DFT results

At the r2SCAN+D3(BJ) level, Pd substituting for Ag (site 1 of 3) in Ag5Cu2 in R-3m (1 in 20) shows a density of states N(E) averaged over approximately EF ± 0.4 eV of 0.254 states/eV per atom.

At the DFT-LDA level, SrS3 (010) in Aea2 (d_slab = 16.1 Å) (remark: doubtful: it includes the strain energy of another functional's geometry) shows a specific surface energy of 0.39 J/m².

At the LDA (VWN) level, Ru4IrNi2 in P3m1 shows a density of states N(E) averaged over approximately EF ± 0.4 eV of 1.139 states/eV per atom.

According to r2SCAN meta-GGA, Ru2Ir2Co in R3m (remark: doubtful) has a C44 of 149.7 GPa, a Poisson's ratio (Voigt–Reuss–Hill average) of 0.250, a longitudinal wave speed cL in a polycrystal of 5.883 km s⁻¹, a S-wave velocity of the polycrystalline material of 3.395 km s⁻¹ and a Debye temperature (elastic) of 472.3 K.

According to DFT (PBEsol), Nb10Ge7 (10-10) in P-31m (d_slab = 13.4 Å) has a specific surface energy of 2.12 J/m².

At the EAM (force field) level, PtPdCu2 (110) in Fm-3m (d_slab = 4.2 Å) shows a specific surface energy of 1.83 J/m².

At the r2SCAN meta-GGA level, Fe8Pt7Sb in Fmmm (closely spaced dopants) shows a d_min(Sb–Sb) of 3.045 Å.

At the HSE06 hybrid DFT level, a Ti-on-Cu substitution (Ti_{Cu}) in beta-CuCNS in P63mc (substituted fraction x = 1/8) shows a calculated maximum bandgap in the neighbourhood of the Fermi energy of 0.988 eV, a calculated energy separation between the highest filled and lowest empty states of 0.988 eV, a M_tot per cell of 3 Bohr magnetons and a largest atomic spin magnetic moment of 1.730 Bohr magnetons. Measurements on undoped CuCNS (P63mc) find a band gap of 3.6 eV.

According to HSE06 hybrid DFT, the (10-10) surface of ZrFeSb in P63mc (11.2 Å film) has a density of states N(E) averaged over approximately EF ± 0.2 eV of 0.311 states/eV per atom, a spin polarization around the Fermi energy of -18.56 % and a largest atomic spin magnetic moment of 3.129 Bohr magnetons.

According to r2SCAN+D3(BJ)+SOC, Cs2KI3 in P-3m1 has a formation energy of -1.93 eV/atom.

According to PET-MAD-S 1.6 (machine-learned potential), neutral B on the Pd site (B_{Pd}) (13-fold site) in CaYPd8B2 in P-31m (36-atom cell, μi = μi(pure element)) has an E_f of 1.68 eV.

According to DFT (PBEsol), AlTiSiN in P63mc has a V/N of 11.9 Å^3/atom.

At the DFT (PBEsol) level, a Gd-on-La substitution (Gd_{La}) (14-fold site) in La3Ir2 in R-3 (substituted fraction x = 1/18) shows a lattice parameter a of 8.800 Å, a c-axis lattice parameter of 17.08 Å, an avg. dopant–NN distance (14 neighbors) of 3.262 Å and a relative change in volume per atom of -0.269 %.

At the HSE06 hybrid DFT level, a Sn-on-As substitution (Sn_{As}) in AgIn3As2Se2 in P-4m2 (substituted fraction x = 1/8) shows a calculated energy separation between the highest filled and lowest empty states of 0.000 eV.

According to HSE06 hybrid DFT, Ca2AlGeAs in P21/m has a V/N of 24.7 Å^3/atom.

According to r2SCAN meta-GGA, Cu substituting for Si (site 5 of 5) in SiC in P3m1 (1 in 35) has a M_tot per cell of 3 Bohr magnetons and a largest atomic spin magnetic moment of 0.589 Bohr magnetons.

At the rMS-RPBEl level, Mg2Sc2Ag3 in R-3m (remark: doubtful: it includes the strain energy of another functional's geometry) shows a formation energy of -0.23 eV/atom.

At the rev-vdW-DF2 level, Pt substituting for In in TiAl3-type Pd3In in I4/mmm (1 in 8) (remark: doubtful: it includes the strain energy of another functional's geometry) shows an energy of substitution of 1.65 eV.

At the DFT (PBEsol) level, CdHg3S2Te2 in R3m shows a lowest q = 0 optical phonon frequency ν_opt (minus sign if imaginary) of 18.31 cm-1.

According to r2SCAN meta-GGA, a Ge-on-Si substitution (Ge_{Si}) (8-fold site) in Sc2Pt4AlSi3 in P-4m2 (substituted fraction x = 1/12) has a density of states N(E) averaged over approximately EF ± 0.4 eV of 0.491 states/eV per atom.

According to DFT (PBEsol), Ga2S5 in I4/m has a V/N of 20.3 Å^3/atom.

According to r2SCAN+rVV10, NiSn6Bi (110) in C2/m (d_slab = 10.3 Å) has a specific surface energy of 0.68 J/m².

At the r2SCAN meta-GGA level, Sr2MgIn7 in P-4m2 shows a lattice parameter a of 4.806 Å and a c-axis lattice parameter of 12.39 Å.

According to vdW-DF-cx, a neutral Br vacancy in Rb2VCl5Br in I4mm (36-atom cell, from the pure elements) (remark: doubtful: it includes the strain energy of another functional's geometry) has an E_f of 1.79 eV.